First-principles data

compound; symmetry; case; theory; remark; volume [Å³ per atom]; experimental value
Sc₉Al₃O₂; P-3m1, #164; -; MACE-MPA-0 (machine-learned potential); -; 18.5; -
Zr₈In₄Cd₃Ga; I4/mmm, #139; -; PET-OMAD-S (machine-learned potential); -; 20.6; -
Ag₈Fe; I4/mmm, #139; -; r²SCAN; not the ground state; 16.9; -
Ba2Pd3; R-3m; -; MACE-MPA-0 (machine-learned potential); -; 30.2; -
geikielite (MgTiO3); R-3; -4.5% uniaxial strain along [0001]; HSE; -; 9.9; unstrained MgTiO3 (R-3): volume = 10.25 Å³/atom (diffraction)
Ta₄Cr₃; I4/mmm, #139; -; GGA-PBEsol; -; 14.8; -
Zr₈OsRu; P-1, #2; +1.6% uniaxial strain parallel to [001]; PET-OMat-S (machine-learned potential); -; 20.9; -
CsCl-type AgSc; -; -; MACE-MPA-0 (machine-learned potential); -; 20.4; volume = 19.86 Å³/atom (diffraction)
SrCu6F8; R-3; +0.75% biaxial strain in the (0001) plane; r²SCAN; -; 12.5; -
Sc6RuSe2; P-62m; -; GGA-PBEsol; -; 19.4; -
PtPd₂Ni₆; C2/m, #12; -; MACE-MPA-0 (machine-learned potential); -; 12.6; -
MgCd₄Zn₃S₈; P3m1, #156; +0.8% uniaxial strain parallel to [0001]; MACE-MPA-0 (machine-learned potential); -; 23.6; -
ScTaAu₈; P4/m, #83; -; MACE-MPA-0 (machine-learned potential); -; 17.8; -
Ru2Hf2C3; C2/m; +2.25% uniaxial strain along [001]; r²SCAN; -; 12.5; -
NaAg₂AlCl₆; R3, #146; ε_biax = +0.8% in the (10-10) plane; PET-MAD-S 1.6 (machine-learned potential); -; 22.7; -
Mn₈Co₁₀NiPd; I4/mmm, #139; ε_biax = -2.4% in the (001) plane; PET-OMat-S (machine-learned potential); -; 11.5; -
Ba₅Ga₅Sn; P-6m2, #187; ε_biax = +1.2% in the (0001) plane; PET-OMat-S (machine-learned potential); -; 32.6; -
V₅CrFe₄; P4/mmm, #123; -; PET-OMat-S (machine-learned potential); -; 12.0; -
ZrICl; C2/m, #12; -; HSE06+D3; -; 27.4; -
Fe₃Ni; P2/m, #10; -; EAM (force field); -; 11.7; -
MoRh₂Al₅; Cm, #8; -; GGA-PBEsol; -; 14.4; -
WRh4Al3; I4/mmm; -; r²SCAN; -; 14.0; -
AsCl3; R-3; at 4 GPa; HSE06+D3; -; 24.0; -
AgCd₂GaSe₄; Cm, #8; ε_biax = -1% in the (010) plane; r²SCAN; -; 26.7; -